DFT results

r2SCAN gives a Zr_Mo center in Mo1 N1 (P3m1) (1 in every 18 substituted) a lattice constant a of 2.875 Å, a lattice constant c of 2.845 Å, a mean distance from the doped site to its 6 nearest neighbours of 2.228 Å and a change in volume per atom of 1.082 %.
r²SCAN+rVV10 gives a Cd_Sn center in α-SnO (1 in every 16 substituted) a lattice constant a of 3.776 Å, a lattice constant c of 4.719 Å, a mean distance from the doped site to its 4 nearest neighbours of 2.313 Å and a change in volume per atom of -1.769 %.
r2SCAN gives a Sb_Te center in Ba1 Li2 Si1 Te4 (I4̄2m) (1 in every 16 substituted) a lattice constant a of 7.574 Å, a lattice constant c of 8.907 Å, a mean distance from the doped site to its 3 nearest neighbours of 2.850 Å and a change in volume per atom of 0.132 %.
r2SCAN gives Zn substituting for Pt in FePtCu2 (I-4m2) (1 in 8) a lattice constant a of 3.720 Å, a lattice constant c of 7.346 Å, a mean distance from the doped site to its 12 nearest neighbours of 2.592 Å and a change in volume per atom of -0.630 %.
HSE06 predicts that Lu2 Te3 (R3̄) has a lattice constant a of 7.458 Å, a lattice constant c of 21.36 Å, a density of 7.094 g/cm³, a mean distance to the nearest neighbour of 3.010 Å and a shortest distance between two atoms of 3.006 Å. Experiment gives Lu2 Te3 (Fddd) a density of 7.8 g/cm³.
HSE06 predicts that Cd1 Pb3 S1 Se3 (Cm) has a lattice constant a of 14.03 Å, a lattice constant b of 4.257 Å, a lattice constant c of 7.378 Å, a density of 7.689 g/cm³, a mean distance to the nearest neighbour of 2.885 Å and a β of the conventional cell of 100.6 °.
r2SCAN gives a Sb_Se center in Mg1 Se1 Te1 Zn1 (R3m) (1 in every 7 substituted) a lattice constant a of 4.323 Å, a lattice constant c of 20.87 Å, a mean distance from the doped site to its 4 nearest neighbours of 2.750 Å and a change in volume per atom of 1.857 %.
r²SCAN+rVV10 predicts that an I_Se center in Se2 Te4 W3 (P6̄m2) (1 in every 8 substituted) has a lattice constant a of 3.472 Å, a lattice constant c of 21.61 Å, a mean distance from the doped site to its 3 nearest neighbours of 2.793 Å and a change in volume per atom of 1.557 %.
r2SCAN gives Rb1 Sc1 Te2 (R3̄m) a lattice constant a of 4.332 Å and a lattice constant c of 25.34 Å.
HSE06 gives Bi1 K1 O5 Sr2 (Immm) a lattice constant a of 4.199 Å, a lattice constant b of 6.243 Å, a lattice constant c of 11.59 Å, a density of 5.501 g/cm³, a mean distance to the nearest neighbour of 2.272 Å and a mean distance from Sr to its 7 nearest neighbours of 2.606 Å.
r2SCAN predicts that Ba₂FeWO₆ double perovskite (Fm3̄m) has a lattice constant a of 8.101 Å. Experimentally, it has a = 8.135 Å (diffraction).
r2SCAN gives Hf6TiN7 (R-3m) a lattice constant a of 3.178 Å and a lattice constant c of 54.32 Å.
PBEsol predicts that UCo5Si3 (P4/mmm) has a lattice constant a of 3.845 Å and a lattice constant c of 7.550 Å.
r2SCAN predicts that Re substituting for Rh in B2 RhAl (Pm-3m) (1 in 16) has a lattice constant a of 2.981 Å, a mean distance from the doped site to its 8 nearest neighbours of 2.563 Å and a change in volume per atom of 0.365 %.
r2SCAN gives Pt substituting for Co (next to 4 Co, 4 Ru and 4 Ta) in Ta2Ru3Co3 (P4mm) (1 in 12) a lattice constant a of 3.770 Å, a lattice constant c of 7.490 Å, a mean distance from the doped site to its 12 nearest neighbours of 2.685 Å and a change in volume per atom of 1.179 %.
r2SCAN predicts that La3CrO (Pm-3m) has a lattice constant a of 5.066 Å, a density of 6.190 g/cm³, a mean distance to the nearest neighbour of 2.743 Å and a mean distance from Cr to its 12 nearest neighbours of 3.582 Å.
r2SCAN predicts that Au2 Mg3 Zn2 (Cmmm) has a lattice constant a of 4.065 Å, a lattice constant b of 19.09 Å and a lattice constant c of 3.085 Å.
r²SCAN+rVV10 gives an In_Mo center (site 2 of 2) in Mo3 Se6 Ta1 Te2 (P6̄m2) (11.1% In doping) a lattice constant a of 3.432 Å, a lattice constant c of 26.62 Å, a mean distance from the doped site to its 6 nearest neighbours of 2.757 Å and a change in volume per atom of 2.798 %.
r²SCAN+D3(BJ) predicts that a Cl_S center (site 2 of 10) in Hf2 S10 V1 Zr2 (P3m1) (1 in every 30 substituted) has a lattice constant a of 3.586 Å, a lattice constant c of 28.99 Å, a mean distance from the doped site to its 3 nearest neighbours of 2.684 Å and a change in volume per atom of -0.025 %.
r2SCAN predicts that Si substituting for Pb in β-PbO2 (P42/mnm) (1 in 8) has a lattice constant a of 4.984 Å, a lattice constant c of 3.275 Å, a mean distance from the doped site to its 6 nearest neighbours of 1.907 Å and a change in volume per atom of -4.444 %.
r2SCAN gives Fe1 Rh1 S4 (P2₁/c) a lattice constant a of 5.549 Å, a lattice constant b of 5.549 Å, a lattice constant c of 5.547 Å, a density of 5.580 g/cm³, a mean distance to the nearest neighbour of 2.267 Å and a β of the conventional cell of 90.22 °.
r2SCAN predicts that ZrPt5 (P2/m) has a lattice constant a of 3.967 Å, a lattice constant b of 4.027 Å, a lattice constant c of 6.341 Å, a density of 18.40 g/cm³, a mean distance to the nearest neighbour of 2.788 Å and a mean distance from Zr to its 12 nearest neighbours of 2.821 Å.
r2SCAN predicts that Ag4 Zn3 (P6/mmm) (remark: doubtful: the cell's symmetry or starting geometry may have kept it from a lower structure) has a lattice constant a of 4.949 Å and a lattice constant c of 5.307 Å.
r2SCAN gives a Ti_Sc center in Sc1 Te2 (C2/m) (1 in every 10 substituted) a lattice constant a of 7.171 Å, a lattice constant b of 13.72 Å, a lattice constant c of 3.992 Å, a mean distance from the doped site to its 8 nearest neighbours of 2.986 Å and a change in volume per atom of -1.028 %.